rhombohedral BiNiO3 (R3) / r²SCAN+U / largest atomic magnetic moment 1.67 μ_B / saturation magnetization 0.00 T / FM stabilisation energy against the most favourable competing order -51 meV per magnetic atom; vs expt.: BiNiO3 (P-1): ordered moment 1.76 μB (for Ni, 5 K, neutron powder diffraction)
FeMoN2 (P63mc) / DFT-r2SCAN / largest atomic magnetic moment 3.43 μ_B / saturation magnetization 0.00 T / spin polarization ratio at the Fermi energy (absolute value) 0.00 % / FM stabilisation energy against the most favourable competing order -6 meV per magnetic atom
rhombohedral CNTiV (R3m) / DFT-r2SCAN / largest atomic magnetic moment 0.58 μ_B / saturation magnetization 0.00 T / spin polarization ratio at the Fermi energy (absolute value) 0.00 % / FM stabilisation energy against the most favourable competing order -10 meV per magnetic atom
monoclinic Ag5Cs10MnTa4Te20 (C2/c) / r²SCAN+rVV10 / largest atomic magnetic moment 3.12 μ_B / saturation magnetization 0.00 T / FM stabilisation energy against the most favourable competing order -7 meV per magnetic atom
cubic CoNb (Pm-3m) / DFT-r2SCAN / largest atomic magnetic moment 1.71 μ_B / saturation magnetization 0.74 T / spin polarization ratio at the Fermi energy (absolute value) 25 % / FM stabilisation energy against the most favourable competing order 56.5 meV per magnetic atom
orthorhombic ClCu2F3 (Cmc21) / HSE06+D3 / largest atomic magnetic moment 0.77 μ_B / saturation magnetization 0.00 T / FM stabilisation energy against the most favourable competing order -8 meV per magnetic atom
RuTaO5 (Cc) / DFT-HSE06 / largest atomic magnetic moment 1.29 μ_B / saturation magnetization 0.00 T
monoclinic Fe6O32Ti6Zn11 (C2/m) / r²SCAN+U / largest atomic magnetic moment 4.00 μ_B / saturation magnetization 0.00 T / FM stabilisation energy against the most favourable competing order -5 meV per magnetic atom
Ni10Cu8O (P-3m1) / DFT-r2SCAN (remark: the magnetic order is undecided) / largest atomic magnetic moment 0.83 μ_B / saturation magnetization 0.38 T / spin polarization ratio at the Fermi energy (absolute value) 58 % / FM stabilisation energy against the most favourable competing order 0.0 meV per magnetic atom
MnTiO4 (P21212) / DFT-r2SCAN / largest atomic magnetic moment 2.42 μ_B / saturation magnetization 0.00 T / FM stabilisation energy against the most favourable competing order -20 meV per magnetic atom
rhombohedral GeOSr3 (R-3) / DFT-r2SCAN (remark: the magnetic order is undecided) / largest atomic magnetic moment 0.11 μ_B / saturation magnetization 0.00 T / spin polarization ratio at the Fermi energy (absolute value) 94 %
monoclinic Be6Hg32RuSbSe40 (P2) / r²SCAN+rVV10 / largest atomic magnetic moment 1.40 μ_B / saturation magnetization 0.00 T / spin polarization ratio at the Fermi energy (absolute value) 0.00 %
MnSi2 (Fddd) / DFT-r2SCAN / largest atomic magnetic moment 1.56 μ_B / saturation magnetization 0.00 T / spin polarization ratio at the Fermi energy (absolute value) 0.00 % / FM stabilisation energy against the most favourable competing order -13 meV per magnetic atom
tetragonal OVZr (P4/nmm) / DFT-r2SCAN (remark: the magnetic order is undecided) / largest atomic magnetic moment 0.44 μ_B / saturation magnetization 0.00 T / spin polarization ratio at the Fermi energy (absolute value) 0.00 % / FM stabilisation energy against the most favourable competing order -0.9 meV per magnetic atom
Be18Hf18TiTe18 (Pmm2) / r²SCAN+rVV10 / largest atomic magnetic moment 1.36 μ_B / saturation magnetization 0.00 T / spin polarization ratio at the Fermi energy (absolute value) 0.00 % / FM stabilisation energy against the most favourable competing order -17 meV per magnetic atom
Mn2Ta3S6 (C2221) / r²SCAN+rVV10 (remark: the magnetic order is undecided) / largest atomic magnetic moment 3.87 μ_B / saturation magnetization 0.00 T / spin polarization ratio at the Fermi energy (absolute value) 0.00 %
AuTi15O32 (P-1) / DFT-r2SCAN (remark: the magnetic order is undecided) / largest atomic magnetic moment 0.34 μ_B / saturation magnetization 0.02 T / FM stabilisation energy against the most favourable competing order 0.0 meV per magnetic atom
trigonal FMgN3Sc4 (P3m1) / DFT-r2SCAN (remark: the magnetic order is undecided) / largest atomic magnetic moment 0.20 μ_B / saturation magnetization 0.10 T / spin polarization ratio at the Fermi energy (absolute value) 4 %
Ca2Cu6Pt7AuO24 (P-1) / r²SCAN+U (remark: the magnetic order is undecided) / largest atomic magnetic moment 0.66 μ_B / saturation magnetization 0.00 T / FM stabilisation energy against the most favourable competing order -4 meV per magnetic atom
monoclinic Mg4N20ReTi15 (P2/m) / DFT-r2SCAN (remark: the magnetic order is undecided) / largest atomic magnetic moment 0.31 μ_B / saturation magnetization 0.00 T / spin polarization ratio at the Fermi energy (absolute value) 0.00 % / FM stabilisation energy against the most favourable competing order -3 meV per magnetic atom
monoclinic Ba7Br48Ca16Cu (Cm) / r²SCAN0 (remark: the magnetic order is undecided) / largest atomic magnetic moment 0.68 μ_B / saturation magnetization 0.00 T
tetragonal Cu2NbNi5Te2 (I4/mmm) / DFT-r2SCAN / largest atomic magnetic moment 0.36 μ_B / saturation magnetization 0.00 T / spin polarization ratio at the Fermi energy (absolute value) 0.00 % / FM stabilisation energy against the most favourable competing order -8 meV per magnetic atom
triclinic Ba7Cu8IrO48Si16 (P1) / DFT-HSE06 (remark: the magnetic order is undecided) / largest atomic magnetic moment 0.74 μ_B / saturation magnetization 0.01 T / FM stabilisation energy against the most favourable competing order -1 meV per magnetic atom
monoclinic Fe9O14 (P21/c) / r²SCAN+U / largest atomic magnetic moment 3.89 μ_B / saturation magnetization 0.00 T / FM stabilisation energy against the most favourable competing order -218 meV per magnetic atom
La4FeIr5 (Pmna) / DFT-r2SCAN / largest atomic magnetic moment 2.93 μ_B / saturation magnetization 0.00 T / spin polarization ratio at the Fermi energy (absolute value) 0.00 % / FM stabilisation energy against the most favourable competing order -32 meV per magnetic atom
hexagonal HfNPbTi (P-6m2) / DFT-r2SCAN (remark: the magnetic order is undecided) / largest atomic magnetic moment 0.26 μ_B / saturation magnetization 0.00 T / spin polarization ratio at the Fermi energy (absolute value) 0.00 % / FM stabilisation energy against the most favourable competing order -1 meV per magnetic atom
cubic Ba4Ir4KO24Sr3Ta4 (P-43m) / DFT-r2SCAN (remark: the magnetic order is undecided) / largest atomic magnetic moment 0.11 μ_B / saturation magnetization 0.02 T / spin polarization ratio at the Fermi energy (absolute value) 53 % / FM stabilisation energy against the most favourable competing order 2 meV per magnetic atom
NiSO4 (Cmcm) / DFT-r2SCAN / largest atomic magnetic moment 1.68 μ_B / saturation magnetization 0.00 T / FM stabilisation energy against the most favourable competing order -16 meV per magnetic atom; vs expt.: ordered moment 2.1 μB (CrVO4 type, for Ni, neutron diffraction)
hexagonal Fe3Mn3Ni2Zr4 (P-6m2) / DFT-r2SCAN / largest atomic magnetic moment 3.16 μ_B / saturation magnetization 0.86 T / spin polarization ratio at the Fermi energy (absolute value) 9 % / FM stabilisation energy against the most favourable competing order 4 meV per magnetic atom
triclinic Co7Mo8O48PdSr16 (P-1) / r²SCAN+U / largest atomic magnetic moment 2.63 μ_B / saturation magnetization 0.27 T
monoclinic Ba15Cu8O48PbW8 (Pm) / r²SCAN+U / largest atomic magnetic moment 0.73 μ_B / saturation magnetization 0.00 T / FM stabilisation energy against the most favourable competing order -20 meV per magnetic atom
orthorhombic Ca6CrFeN6 (Amm2) / DFT-r2SCAN / largest atomic magnetic moment 2.17 μ_B / saturation magnetization 0.00 T / FM stabilisation energy against the most favourable competing order -12 meV per magnetic atom